Calculated properties

Calculations on PbZnS2 (P-6m2) with LDA (remark: doubtful) yield an orientationally averaged effective hole mass (harmonic average) of 0.590 m_e.

Calculations on w-BN (P63mc, no. 186) with PBEsol (remark: without LO-TO splitting) yield an ω_max(Γ) of 1119 cm⁻¹. Experimentally, BN (hexagonal, AA' stacking, P63/mmc) has a highest zone-centre phonon of 1366 cm⁻¹ (Raman spectroscopy).

With PBE, we obtain for MgSrLi2P2O8 (P-3, no. 147) a formation enthalpy of -2.65 eV atom⁻¹.

With PBEsol, we obtain for ZnCo2S4 (Fd-3m) a mass density of 4.849 g/cc, a nearest-neighbor distance averaged over all atoms of 2.243 Å, a unit cell dimension a of 9.485 Å and a mean distance between the cobalt site and the 6 closest atoms of 2.231 Å.

With PBEsol, we obtain for the molybdenum chromium nitride Mo3CrN4 (C2/m, no. 12) (uniaxially strained by +1% along [0001]) a maximum distance from Mo to its first-shell neighbors of 2.163 Å and a strain averaged over the two transverse directions of -0.298 %.

Calculations on Ni4GeS8 (F-43m) with PET-OMat-S (machine-learned potential) yield a bulk elastic modulus of 59 GPa.

Calculations on the tantalum oxide Ta2O5 (Pmm2, no. 25) with PBEsol yield an orientationally averaged effective hole mass (harmonic average) of 1.839 m_e.

Calculations on SrEuSeTe (R3m, no. 160) with PBE yield a mean magnitude of the group velocity on the Fermi surface of 1.254 10⁵ m/s and a largest local magnetic moment (spin contribution) of 6.614 μ_B.

With SevenNet-l3i5 (machine-learned potential), we obtain for the magnesium iridium phosphide MgIrP2 (R3m, no. 160) (remark: without LO-TO splitting) an ω_max(Γ) of 448 cm⁻¹.

With rev-vdW-DF2, we obtain for SnSiC2 (P-6m2, no. 187) a bulk elastic modulus of 74 GPa.

Calculations on CaGaGeH (P3m1) with LDA yield a calculated band-gap energy of 0.21 eV.

With PBE, we obtain for Ga3AsSb2 (Imm2) (-0.8% uniaxial strain along [100]) a strain energy of 0.463 meV/atom and a σ (uniaxial, tension positive) of -0.672 GPa.